DFT results

DFT (PBEsol) predicts that lanthanum iron oxide (La2FeO4) (space group No. 139) has a magnetic moment of 0.41 μB per atom.
r2SCAN meta-GGA gives CsCl-type NiMn a magnetic moment of 2.41 μB per atom.
AM05 predicts that vanadium chloride (VCl) (space group No. 225) (remark: not the ground state) has a magnetic moment of 1.74 μB per atom.
HSE06 hybrid DFT predicts that Sc2Mn2N3Cl3 (space group No. 187) has a magnetic moment of 0.72 μB per atom.
PW91+U gives CsMnI3 (space group P63/mmc) a magnetic moment of 0.00 μB per atom.
DFT (PBE) predicts that Ni3Pd (space group Pmmn) (spins ferromagnetic) has a magnetic moment of 0.62 μB per atom. In experiments on Ni0.75Pd0.25 (alloy, Fm-3m), the saturation moment per atom is 0.59 μB.
r2SCAN meta-GGA gives rubidium manganese iron fluoride (Rb3Mn2FeF9) (space group No. 194) a magnetic moment of 0.00 μB per atom.
PBE+U gives sodium iron manganese oxide (NaFeMnO4) (space group No. 74) a magnetic moment of 0.29 μB per atom.